First-principles data

Sc2N [Fd-3m, cubic] was studied in r2SCAN+rVV10, where its rigidity modulus equals 67 GPa and its modulus of elasticity equals 168 GPa. ZrMnSi [Pnma, orthorhombic] was studied in r2SCAN+rVV10, where its rigidity modulus equals 101 GPa and its modulus of elasticity equals 242 GPa. Rb4Hf5O12 [P-3m1, trigonal] was studied in DFT (r2SCAN), where its rigidity modulus equals 64 GPa and its modulus of elasticity equals 168 GPa. ScCrTeO6 [P-31c, trigonal] was studied in r2SCAN+U, where its rigidity modulus equals 97 GPa and its modulus of elasticity equals 246 GPa. Y2CH [R-3m, rhombohedral] was studied in DFT (PBEsol), where its rigidity modulus equals 43 GPa and its modulus of elasticity equals 110 GPa. cubic CuIr2S4 was studied in r2SCAN+rVV10, where its rigidity modulus equals 51 GPa and its modulus of elasticity equals 135 GPa. ordered Sc0.5Ga0.5N [Pna21, orthorhombic] was studied in DFT (r2SCAN), where its rigidity modulus equals 60 GPa and its modulus of elasticity equals 160 GPa. Bi3SbTe6 [R-3m, rhombohedral] was studied in r2SCAN+rVV10, where its rigidity modulus equals 19 GPa and its modulus of elasticity equals 47 GPa. Within r2SCAN+rVV10, Sc3CoC4 [Immm, orthorhombic] is found to have a rigidity modulus of 134 GPa and a modulus of elasticity of 325 GPa. EuRu2CP [Cmcm, orthorhombic] was studied in DFT (r2SCAN), where its rigidity modulus equals 81 GPa and its modulus of elasticity equals 210 GPa. Hf5NbN6 [C2/m, monoclinic] was studied in DFT (r2SCAN), where its rigidity modulus equals 157 GPa and its modulus of elasticity equals 399 GPa. Within DFT (r2SCAN), CaGa10O16 [R3m] is found to have a rigidity modulus of 61 GPa and a modulus of elasticity of 164 GPa. SrMg2Ga2N4 [Cm, monoclinic] was studied in DFT (r2SCAN), where its rigidity modulus equals 74 GPa and its modulus of elasticity equals 187 GPa. Within DFT (r2SCAN), ordered In0.75Al0.25P [P-43m, cubic] is found to have a rigidity modulus of 38 GPa and a modulus of elasticity of 97 GPa. When In4Se3 (Pnnm) is measured, the Young's modulus is 47 GPa (ultrasonic pulse-echo). tetraindium triselenide (In4Se3) [Pnnm, orthorhombic] was studied in DFT (r2SCAN), where its rigidity modulus equals 16 GPa and its modulus of elasticity equals 41 GPa. Within DFT (r2SCAN), AgZn2InTe4 [I-42m, tetragonal] is found to have a rigidity modulus of 19 GPa and a modulus of elasticity of 49 GPa.